First-principles data

| Compound | Symmetry | System | Functional | Remark | Result | experiment |
|---|---|---|---|---|---|---|
| BaSr3Te2Se2 | R-3m | Rb on Sr's site | the study of a defect (r²SCAN, against HSE06's band edges, with one trapped carrier's self-interaction removed) | - | defect formation energy at mid-gap under the most favorable growth conditions 0.31 eV | - |
| TaWS | P4/nmm | - | vdW-DF3-opt2 | - | formation energy -0.47 eV per atom | - |
| 4H-BaRuO3 | P63/mmc | - | r2SCAN | - | cell volume per atom 13.7 Å3/atom | BaRuO3 (R-3m): volume 13.78 Å³/atom (diffraction) |
| Ac2Th2O7 | Fd-3m | - | HSE06 | - | calculated smallest direct gap 3.88 eV | - |
| NiCu6Ge (112) | P4/mmm | - | r2SCAN | on (112), next to Ni | energy barrier for H2 dissociation from the molecularly adsorbed state (r²SCAN) 0.08 eV; r²SCAN transition state energy for dissociative chemisorption of H2 -0.53 eV | - |
| Co15Ge4Si26 | C2/m | - | r2SCAN | - | magnetic moment per atom 0.00 Bohr magnetons per atom | - |
| RhIrP (102) | P4/nmm | - | r2SCAN | - | surface energy 2.13 J m-2 | - |
| pyrochlore samarium zirconate | - | - | r2SCAN | - | formation energy -3.77 eV per atom | formation enthalpy -4130 kJ/mol (298 K) |
| MgTa2N4 | R-3 | - | HSE06 | - | calculated smallest direct gap 3.96 eV; calculated E_g (with SOC) 3.87 eV | - |
| ScTe2 | P-3m1 | - | r²SCAN+D4 | - | density 5.45 g/cm3; density of states at the Fermi energy 0.60 per eV per atom | - |
| K3Mn2H2Cl5 | Immm | - | r²SCAN+rVV10, without spin-orbit coupling, averaged at 300 K, over all directions | - | ⟨m_h*⟩ 1.61 m_e | - |
| Ba3Sr3ScInIr2O12 | R32 | - | the study of doping limits (r²SCAN, against HSE06's band edges) | - | p-type dopability limit above the valence band edge -1.22 eV; n-type pinning energy below the CBM 1.91 eV | - |
| Zr2Ni5Rh | Amm2 | - | r2SCAN | the magnetic order is undecided | maximum local moment m_max 0.14 μ_B; μ_0M_s 0.05 T; absolute DOS spin polarization at E_F 72 %; magnetic energy difference ΔE = E_other − E_FM (lowest-energy other order) 2 meV per magnetic atom | - |
| LaYB2O6 (010) | P-1 | - | r2SCAN | - | surface energy 1.04 J m-2 | - |
| Mg5CdO6 | C2/m | - | HSE06 | - | calculated smallest direct gap 5.01 eV | - |
| Ra2P2S6 | C2/m | no spin | r²SCAN+rVV10 | - | calculated smallest direct gap 2.33 eV | - |